DFT results

Formula & Space group & Case & observed & Theory & Remark & Result \\
\hline
FePdSb$_{6}$ & C2/m & - & - & r2SCAN+rVV10 & - & modulus of rigidity 57 GPa; Young's modulus E 142 GPa \\
FeB-type titanium monosilicide & Pnma & - & Young's modulus = 264 GPa (polycrystal, nanoindentation at 50 mN) & r2SCAN+rVV10 & - & modulus of rigidity 108 GPa; Young's modulus E 264 GPa \\
AlSiSe & R$\bar{3}$m & (0001)-oriented surface & - & r2SCAN meta-GGA & - & surface energy 0.03 J m-2 \\
Ti$_{3}$VMo & P2$_{1}$/m & (10$\bar{3}$)-oriented surface & - & r2SCAN meta-GGA & - & surface energy 2.16 J m-2 \\
Ca$_{3}$Pt$_{2}$ & R$\bar{3}$ & (10$\bar{1}$1)-oriented surface & - & r2SCAN meta-GGA & - & energy of oxygen adsorption with the regularized-restored SCAN (r²SCAN) functional -1.90 eV; E$_{ads}$ of CO (r2SCAN) -1.20 eV; r²SCAN adsorption energy difference ΔE_O − ΔE_CO -0.694 eV \\
W2N3 & Cm & (011) surface & - & r2SCAN meta-GGA & - & surface energy 2.40 J m-2 \\
Zr5Al3N & P63/mcm & (10-12) surface & - & DFT (PBEsol) & - & surface energy 1.98 J m-2 \\
LiBa$_{4}$CuO$_{4}$(CO$_{3}$)$_{2}$ & I$\bar{4}$2m & - & - & r2SCAN+U & - & mass per unit volume 5.27 g/cm^3; energy relative to competing phases -27 meV/atom \\
MnSnI$_{4}$ & C2/m & (001)-oriented surface & - & r2SCAN+rVV10 & perhaps lowered by a distortion & surface energy 0.20 J m-2 \\
Cu$_{2}$HgSiTeS$_{3}$ & Cm & - & - & HSE06 hybrid DFT & - & calculated lowest direct bandgap 1.34 eV; calculated energy gap including spin-orbit interaction 1.24 eV; mass per unit volume 5.58 g/cm^3; energy relative to competing phases 82 meV/atom \\
Rb$_{2}$Ge$_{2}$S$_{5}$ & C2/c & - & Rb2Ge2S5 (monoclinic): density = 3.11 g/cm³ (calculated from lattice parameters, X-ray) & r2SCAN+rVV10 & - & mass per unit volume 3.09 g/cm^3; energy relative to competing phases -39 meV/atom; E$_{coh}$ per atom 3.72 eV atom⁻¹ \\
Ca$_{2}$Sn$_{3}$O$_{8}$ & C2/m & - & - & r2SCAN meta-GGA & - & volume 13.9 Å^3/atom \\
GeSiS$_{4}$ & I$\bar{4}$ & - & - & r2SCAN+rVV10 & - & hydrogenic acceptor binding energy 324.5 meV; effective acceptor Bohr radius a$_{A}$ 2.9 Å; hydrogenic donor binding energy 222.7 meV; effective donor Bohr radius a$_{D}$ 4.2 Å; total (electronic + ionic) dielectric constant ε$_{0}$ for screening of a point charge 7.8 \\
ThGe$_{3}$ & Pm$\bar{3}$m & (111)-oriented surface & - & PET-MAD & - & non-dissociative H$_{2}$ adsorption energy for structures optimised and evaluated with a machine-learning interatomic potential -0.35 eV \\
CaRh$_{3}$ & C2/m & - & - & r2SCAN meta-GGA & - & volume 17.2 Å^3/atom \\
cadmium orthosilicate (Cd$_{2}$SiO$_{4}$) & R$\bar{3}$ & - & - & HSE06 hybrid DFT & - & calculated lowest direct bandgap 3.40 eV; calculated energy gap including spin-orbit interaction 3.40 eV \\
Ba$_{2}$SrSeO$_{6}$ & Fm$\bar{3}$m & - & - & the study of doping limits (r2SCAN, against HSE06's band edges) & - & depth of the n-type pinning level below the bottom of the conduction band 2.00 eV \\
Ba$_{15}$CdZr$_{12}$Ti$_{4}$O$_{48}$ & Cm & - & - & r2SCANh & - & volume 14.2 Å^3/atom \\
NaInW2O8 & P2/c & neutral O vacancy & - & r2SCAN meta-GGA & - & ΔM$_{tot}$ per vacancy 0.00 μ_B \\
GaSi$_{3}$C$_{3}$N & Pm & oxygen at an interstitial site (O$_{\mathrm{i}}$) & - & r2SCAN meta-GGA & - & partial atomic volume of a single added O atom 10.3 Å³; change in total magnetization of the cell upon insertion of one O atom 0.00 μ_B \\
PdTe2 & P-3m1 & (0001) surface & - & rev-vdW-DF2 & - & E$_{vac}$ − E$_{F}$ 4.94 eV \\
open-framework silicon (Si24) & - & substitutional chromium dopant (Cr$_{\mathrm{Si}}$) & - & the study of a defect (r2SCAN, against HSE06's band edges) & - & defect formation energy for a midgap Fermi level, minimized over the allowed atomic chemical potentials 3.17 eV; formation energy of the defect on its preferred site (Fermi level at midgap, most favourable chemical potentials) 3.17 eV \\
NbSeS & Pnma & - & - & r2SCAN+rVV10 & - & ΔH$_{f}$ -1.11 eV atom⁻¹ \\
SnTe5 & C2 & (101) surface & - & r2SCAN meta-GGA & - & E$_{vac}$ − E$_{F}$ 4.55 eV \\
Cs$_{2}$AgNbS$_{4}$ & Fddd & (013)-oriented surface & - & r2SCAN meta-GGA & - & surface energy 0.19 J m-2 \\
MgCdGe2P4 & I-4 & - & - & G0W0@r2SCAN & - & calculated electronic energy gap E$_{g}$ in the G0W0 approximation 2.27 eV \\
Sn6SiO8 & P21 & - & Sn6SiO8 (P63mc): volume = 18.77 Å³/atom (diffraction) & r2SCAN meta-GGA & - & volume 19.0 Å^3/atom \\
barium nickel tantalate (Ba$_{3}$NiTa$_{2}$O$_{9}$) & P$\bar{3}$m1 & - & - & r2SCAN+U & - & modulus of rigidity 87 GPa; Young's modulus E 219 GPa \\
CuGeAsS & R3m & neutral Cu vacancy & - & r2SCAN meta-GGA & - & ΔM$_{tot}$ per vacancy 0.00 μ_B \\
thorium mononitride (ThN) & P4/nmm & - & ThN (Fm-3m): volume = 17.01 Å³/atom (diffraction) & r2SCAN meta-GGA & - & volume 25.3 Å^3/atom \\
Na$_{2}$ZnSi$_{2}$O$_{6}$ & Fdd2 & - & - & HSE06 hybrid DFT & - & calculated band gap 5.89 eV \\
Sr$_{2}$MgH$_{6}$ & P$\bar{3}$m1 & - & - & r2SCAN meta-GGA & - & modulus of rigidity 39 GPa; Young's modulus E 92 GPa \\